Crystal & Space group & System & experiment & Method & Result \\
\hline
Sb4P3I3 & Pm, No. 6 & - & - & PBEsol & lattice constant a 11.49 Å; lattice constant b 3.939 Å; lattice constant c 12.77 Å; density 5.529 g/cm³; mean distance to the nearest neighbour 2.757 Å; β of the conventional cell 93.38 ° \\
LiAgMn2F6 & P21/m, No. 11 & - & - & PBE+U & lattice constant a 5.584 Å; lattice constant b 8.155 Å; lattice constant c 5.703 Å; β of the conventional cell 90.20 ° \\
palladium & Fm-3m, No. 225 & - & a = 3.89 Å (fcc), density 12.02 g/cm³ (wrought metal) & PBEsol & lattice constant a 3.875 Å; density 12.15 g/cm³; mean distance to the nearest neighbour 2.740 Å \\
AuInI4 & R-3m, No. 166 & - & - & PBE+D3(BJ) & lattice constant a 4.219 Å; lattice constant c 78.29 Å; density 6.764 g/cm³; mean distance to the nearest neighbour 3.009 Å \\
trigonal Te & P3121 & -3% biaxial strain in the (0001) plane & unstrained Te (P3221): a = 4.456, c = 5.928 Å (293 K, selected value from a critical compilation); unstrained Te (hexagonal (trigonal symmetry), P3121): density 6.24 g/cm³ (298 K) & PBE+D3(BJ) & lattice constant a 4.168 Å; lattice constant c 6.098 Å; density 6.930 g/cm³; mean distance to the nearest neighbour 2.950 Å; shortest distance from Te to its first shell of neighbours 2.950 Å; longest distance from Te to its first shell of neighbours 2.950 Å \\
Mn6Ti2C5 & R-3m, No. 166 & - & - & PBE & lattice constant a 5.809 Å; lattice constant c 13.27 Å \\
Eu3FeO & Pm-3m, No. 221 & - & - & PBE & lattice constant a 4.940 Å; density 7.271 g/cm³; mean distance to the nearest neighbour 2.674 Å; shortest distance from Eu to its first shell of neighbours 2.470 Å; longest distance from Eu to its first shell of neighbours 2.470 Å \\
CsRbGe2Cl6 & Pm, No. 6 & -0.8% strain applied along the [100] axis & - & PBEsol & lattice constant a 5.783 Å; lattice constant b 7.040 Å; lattice constant c 7.968 Å; density 3.074 g/cm³; mean distance to the nearest neighbour 2.541 Å; shortest distance from Ge to its first shell of neighbours 2.328 Å \\